DFT results

crystal; space group; method; compression modulus [GPa]; observed
Zn₄CuAg₃; No. 166; SevenNet-0 (machine-learned potential); 88; -
ZrAgAl; No. 107; PET-OMAD-S (machine-learned potential); 107; -
La₂Pt₂Ga₃Ge₃; No. 5; SevenNet-l3i5 (machine-learned potential); 94; -
PtTeSeS₃; No. 2; rVV10; 38; -
Sc₆Te₃S₂; No. 5; PET-OMat-S (machine-learned potential); 56; -
CuPb₂; No. 225; r2SCAN; 56; -
Ca₄LaSe₅; No. 139; PET-OMat-S (machine-learned potential); 52; -
Sc₃PdGe₃; No. 12; MACE-MPA-0 (machine-learned potential); 94; -
HgZnTe2; P3m1; MACE-MPA-0 (machine-learned potential); 39; -
NiPtSi₄; No. 123; MACE-MPA-0 (machine-learned potential); 144; -
Ti₄N; No. 221; PET-OMAD-S (machine-learned potential); 152; -
ordered Ta₁.₇₅Nb₀.₂₅C; No. 156; PET-OMat-S (machine-learned potential); 230; -
MgAg₂Cu; No. 119; PBEsol; 101; -
Ti2Ru5Al3; P2/m; PBEsol; 226; -
PbCd₃S₄; No. 8; PBEsol; 38; -
Hf₂ZrTaSi₂; No. 42; PBEsol; 163; -
ZrTi3Co4Ge4; Pm; PET-OMat-S (machine-learned potential); 153; -
VAl₅; No. 182; PBEsol; 110; -
Ta2WAl; P4/mmm; PBEsol; 208; -
Zr₂NbAu; No. 123; MACE-MPA-0 (machine-learned potential); 113; -
AgSn₂As₃; No. 9; PET-OMat-S (machine-learned potential); 47; -
Cu₂Co₈Ni; No. 12; EAM (force field); 169; -
Nb₄NiPt₃Si₈; No. 121; PET-OMat-S (machine-learned potential); 160; -
Na₂LaSbS₄; No. 10; r2SCAN; 44; -
Ti₃TaMn₂; No. 123; MACE-MPA-0 (machine-learned potential); 165; -
Ge2Bi2S5; P-3m1; LDA; 51; -
LaCuNiGe2; P4/nmm; MACE-MPA-0 (machine-learned potential); 91; -
Ga₅Sb₃Se₃; No. 25; HSE06; 37; -
In3Ga2Te5; I4/mmm; PET-OMat-S (machine-learned potential); 39; -
KNbO₃; No. 148; PBEsol; 78; KNbO3 (Amm2): bulk modulus 142 GPa (high-pressure X-ray diffraction)
Ti2MoP2; P4/mbm; PBEsol; 193; -
1T-PtS2; P-3m1; rVV10; 54; -